First-principles data

* Fe$_2$NaTe$_4$Tl in #5: mTASK magnetic moment per atom 0.00 μB per atom
* AuPSSe in #1: vdW-DF-cx (remark: doubtful: it includes the strain energy of another functional's geometry) formation energy from the elements -0.04 eV/atom
* wurtz-kesterite Ag$_2$S$_4$SiZn, +1.5% isotropic strain within the (010) plane: r2SCAN cell parameter a 6.523 Å, cell parameter along the b axis 6.440 Å, c-axis length 10.31 Å, calculated density 4.302 g/cc, average nearest-neighbor distance 2.263 Å, minimum distance from Ag to its nearest neighbors 2.521 Å [experiment: unstrained Ag2S4SiZn (monoclinic, Pc): density 4.366 g/cm³ (calculated from X-ray cell)]
* Ga$_3$InP$_3$Sb in #156: PBEsol formation energy from the elements -0.22 eV/atom
* NaSbSe$_2$ in #160: HSE06 (remark: doubtful: it includes the strain energy of another functional's geometry) formation energy from the elements -0.64 eV/atom
* HfSbZn$_2$ in #119: M06-SX computed band gap 0.00 eV
* RbMg4P2Bi in R-3m: HSE06 V/N 27.0 A^3/atom
* BWO in #41, uniaxially strained by -1.5% along [010]: PBEsol strain energy E$_s$ 0.822 meV/atom, applied uniaxial stress (σ > 0 for tension) -1.274 GPa
* ordered In$_{0.5}$Ga$_{0.5}$N in #166: HSE06 computed minimum direct energy gap 1.839 eV [experiment: In0.5Ga0.5N (alloy, wurtzite, P63mc): band gap 1.75 eV (film, 295 K, optical absorption)]
* Ag$_3$BiS$_2$Te$_2$ in #5: HSE06 V/N 29.2 A^3/atom
* Au$_4$Ga$_4$LaSc$_2$Y in #12: LDA (remark: doubtful: it includes the strain energy of another functional's geometry) formation energy referenced to the P-3m1 phases of YScAu$_2$Ga$_2$ and LaScAu$_2$Ga$_2$ 10.07 meV/atom
* MgTe in F-43m: r2SCAN bulk modulus B 38 GPa
* BaSr2NiO4 in C2/c: r2SCAN+rVV10 magnetic moment per atom 0.25 μB per atom
* AlCo$_2$Si$_2$ in #164: PBEsol+DMFT largest paramagnetic-state d-shell local moment at long times 0.038 Bohr magnetons, largest instantaneous d-electron local moment 1.285 Bohr magnetons, ratio of the quasiparticle effective mass to the band mass 1.184
* LuScZnIn in I4/mmm, -1.5% biaxial strain in the (110) plane: r2SCAN+SOC V/N 21.2 A^3/atom
* Ca2LaAgF8 in I4/mmm: PBEsol C33 151.1 GPa, C44 27.24 GPa, Voigt-Reuss-Hill Poisson ratio ν$_{VRH}$ 0.335, longitudinal wave velocity of the polycrystalline aggregate 5.127 km/s, speed of sound (shear waves, polycrystal) 2.557 km/s, elastic Debye temperature θ$_D$ 350.9 K
* Pd$_3$PtSi$_2$ in #122: r2SCAN V/N 15.3 A^3/atom
* BaIn$_2$LaZn$_2$ in #164: r2SCAN-L formation energy from the elements -0.50 eV/atom
* Nb3Au in Pm-3n: PBEsol V/N 17.3 A^3/atom [experiment: volume 17.66 Å³/atom (diffraction)]
* AgBrCl$_3$RbTl$_2$ in #6: RS-DDH computed minimum direct energy gap 4.576 eV
* alpha-Sn in Fd-3m, +2.4% biaxial strain in the (001) plane, other dimensions held: LDA DOS near E$_F$ (about ±0.2 eV) 0.091 states/eV per atom, strain energy E$_s$ 11.09 meV/atom, average in-plane stress (tensile positive) 2.107 GPa
* Al$_3$Cu$_3$NbTi in #99: PET-OMAD-S (machine-learned potential) (remark: without LO-TO splitting) maximum zone-center phonon frequency (no LO-TO splitting) 339 cm^-1
* SrCaPtCu in F-43m: PET-MAD-S 1.6 (machine-learned potential) arithmetic mean of the Voigt and Reuss shear moduli 21.21 GPa, E$_{Hill}$ 55.44 GPa, C11 77.32 GPa, C12 33.09 GPa, C44 20.63 GPa, Voigt-Reuss-Hill Poisson ratio ν$_{VRH}$ 0.307
* HfSi5C6 in R3, +3% biaxial strain in the (0001) plane: PBEsol computed band gap 1.00 eV